Simulation summary

| Crystal | Symmetry | System | Method | Remark | Result | experimental value |
|---|---|---|---|---|---|---|
| Ga5P2As2Sb | No. 160 | ε_biax = +1% in the (10-10) plane, all other strains zero | HSE06 | - | theoretical band gap Eg 0.36 eV | - |
| Sr2CuAl | No. 160 | in the Sr2PtAl lattice | HISS+SOC | - | DOS within ~0.2 eV of EF 0.760 states/eV per atom; ⟨vF⟩ 4.029 10⁵ m/s | - |
| CSi2Ge2 | No. 8 | - | HSE06 | - | formation energy from the elements 0.30 eV/atom | - |
| BaSi6N8O | No. 44 | P = 3 GPa | B3LYP | - | theoretical direct band gap 6.188 eV | - |
| La2ZnSi | No. 225 | - | BLYP | without LO-TO splitting | highest phonon wavenumber at q = 0 (without LO–TO splitting) 183 cm-1 | - |
| RbTlSe | No. 160 | in the RbTlS lattice | PBE0 | - | theoretical band gap Eg 2.54 eV | - |
| Sr2BaAl | P4mm | on the lattice of Sr2CaAl | PBEsol | - | minimum optical phonon frequency ω_min at the Γ point (imaginary modes negative) 58.08 cm-1 | - |
| CuCdSn2Sb4 | No. 82 | - | PET-OMat-S (machine-learned potential) | - | atomic volume 33.2 Å^3/atom | - |
| Hf2ZnN | No. 166 | - | vdW-DF-C09 | - | atomic volume 15.1 Å^3/atom | - |
| Sr2ScBiO6 | No. 148 | - | MACE-MPA-0+D3(BJ) (machine-learned potential) | without LO-TO splitting | highest phonon wavenumber at q = 0 (without LO–TO splitting) 700 cm-1 | - |
| TaMnIr2 | I-4m2 | - | rMS-RPBEl | not the ground state | magnetic moment 0.67 Bohr magnetons per atom | - |
| TaMoZnPt | No. 47 | - | PBEsol | - | DOS within ~0.2 eV of EF 0.751 states/eV per atom; ⟨vF⟩ 3.938 10⁵ m/s; polycrystalline shear modulus in the Voigt-Reuss-Hill approximation 74.61 GPa; E_Hill 201.8 GPa; Drude plasma energy ħω_p averaged over directions 5.264 eV; direction-averaged ρλ 8.800 10⁻¹⁶ Ω m² | - |
| wurtzite BAs | No. 186 | P = 12 GPa | DD-RSH-CAM | - | theoretical band gap Eg 1.72 eV | BAs (cubic (zinc blende), F-43m) at ambient pressure: band gap 1.82 eV (single crystal, 300 K, UV-visible absorption) |
| LaNiPtGa | No. 160 | - | r²SCAN+rVV10 | - | atomic volume 19.5 Å^3/atom | - |
| TiRuAs | No. 189 | - | LDA | - | DOS within ~0.2 eV of EF 0.785 states/eV per atom | - |
| GaAlTeS | No. 156 | -1.6% equibiaxial strain in (0001) | HSE06+D3(BJ) | - | theoretical direct band gap 1.611 eV | - |
| KCaIrH6 | No. 216 | - | LDA | - | minimum optical phonon frequency ω_min at the Γ point (imaginary modes negative) 137.7 cm-1; average electronic part of the relative permittivity 4.003; long-wavelength refractive index n∞ averaged over polarisation directions 2.001; extraordinary minus ordinary refractive index 0.000 | - |
| Pt3Ag | No. 65 | - | r2SCAN | - | atomic volume 15.6 Å^3/atom | Pt3Ag (Pm-3m): volume 14.83 Å³/atom (diffraction) |
| ZrReSn2S8 | No. 12 | - | HSEsol+SOC | - | atomic volume 22.2 Å^3/atom | - |
| VIr2Rh | No. 123 | - | PBEsol | - | DOS within ~0.4 eV of EF 0.673 states/eV per atom; highest phonon frequency at q = 0 for the cell used in the calculation 264.5 cm-1; VIr3–VRh3 mixing energy (Pm-3m endmembers as reference) -7.395 meV atom⁻¹ | - |
| Pb3Zn2Se2Te3 | Cm | - | HSE06 | - | theoretical band gap Eg 0.83 eV | - |
| A15 V3Pb | No. 223 | - | HISS | - | minimum optical phonon frequency ω_min at the Γ point (imaginary modes negative) 64.26 cm-1 | - |
| In3Al3PSb5 | No. 156 | - | HSE06 | doubtful: the gap is so narrow that the bands may be inverted | harmonic mean of the directional hole effective masses 0.141 m0 | - |
| Hf4Au4In3Ga | P-43m | - | PBEsol | - | electron effective mass 0.31 m0 | - |
| Ba2YZrO6 | No. 12 | +2.4% equibiaxial strain in (001) | r2SCAN | - | distance from Zr to its farthest first-shell neighbor 2.111 angstrom; lattice strain perpendicular to the (001) planes -1.955 % | - |
| Sc4Pt3 | No. 166 | - | PBEsol | - | stiffness matrix element C33 177.6 GPa; stiffness matrix element C44 54.08 GPa; ν (Hill average) 0.332; isotropic aggregate VP 4.394 km/s; speed of sound (shear waves, polycrystal) 2.206 km/s; θD from the mean sound velocity 275.9 K | - |
| MoNiAu2 | P4mm | - | PBEsol | - | minimum optical phonon frequency ω_min at the Γ point (imaginary modes negative) 64.80 cm-1 | - |
| LuNi2B2C | No. 139 | +0.5% [001] uniaxial strain | r2SCAN | - | intrinsic resistivity at 300 K 47.0 μΩ-cm | unstrained LuNi2B2C (I4/mmm): resistivity 47 μΩ cm (single crystal, 300 K) |
| NaAsS2 | No. 6 | - | PET-OMat-S (machine-learned potential) | doubtful | average lattice thermal conductivity at 300 K 2.530 W/(m·K); average κL at 300 K (isotopically pure) 2.535 W/(m·K) | - |
| Ca4Bi2O | I4/mmm | +4.5% shear strain between [100] and [001] | PBEsol+D3(BJ) | - | E_strain 3.661 meV atom⁻¹; σ_shear 1.055 GPa | - |
| SnC5Si2 | I-4 | - | PET-OMAD-S (machine-learned potential) | without LO-TO splitting | highest phonon wavenumber at q = 0 (without LO–TO splitting) 886 cm-1 | - |
| TiAg3Te4 | No. 215 | - | LDA | - | DOS within ~0.2 eV of EF 0.921 states/eV per atom | - |